Simulation summary

Q: What does GGA-PBEsol give for VTiHf2N4 (No. 166)?
A: The lattice constant a is 3.088 Å, the lattice constant c is 29.62 Å, the density is 10.43 g/cm³, the mean distance to the nearest neighbour is 2.151 Å and the shortest distance between two atoms is 2.117 Å.

Task: estimate the r²SCAN result for Ga3Co2 (No. 164).
Answer: lattice constant a 3.990 Å and lattice constant c 4.846 Å

Q: What does r²SCAN give for Ta_Ga in cubic gallium monophosphide (site fraction 1/16)?
A: The lattice constant a is 5.472 Å, the mean distance from the doped site to its 4 nearest neighbours is 2.428 Å and the change in volume per atom is 1.118 %.

Task: estimate the r²SCAN result for LuYS3 (No. 63).
Answer: lattice constant a 3.772 Å, lattice constant b 12.42 Å, lattice constant c 9.408 Å, density 5.427 g/cm³, mean distance to the nearest neighbour 2.659 Å and mean distance from Lu to its 6 nearest neighbours 2.658 Å

Task: estimate the GGA-PBEsol result for AlPrH6 (No. 166).
Answer: lattice constant a 6.284 Å, lattice constant c 6.089 Å, density 4.162 g/cm³, mean distance to the nearest neighbour 1.806 Å and shortest distance between two atoms 1.733 Å
Experimentally, it has a = 6.411, c = 6.212 Å (powder, diffraction refinement).

Task: estimate the r²SCAN result for Zn substituting for Al in Ag2AlGaTe4 (I-4) (1 in 4).
Answer: lattice constant a 6.325 Å, lattice constant c 12.22 Å, mean distance from the doped site to its 4 nearest neighbours 2.639 Å and change in volume per atom -0.415 %

Q: What does HSE give for BiNa2Rb (No. 225)?
A: The lattice constant a is 8.031 Å, the density is 4.366 g/cm³, the mean distance to the nearest neighbour is 3.477 Å and the shortest distance between two atoms is 3.477 Å.

Task: estimate the r²SCAN result for InIr2Nb2 (No. 127).
Answer: lattice constant a 7.708 Å and lattice constant c 2.939 Å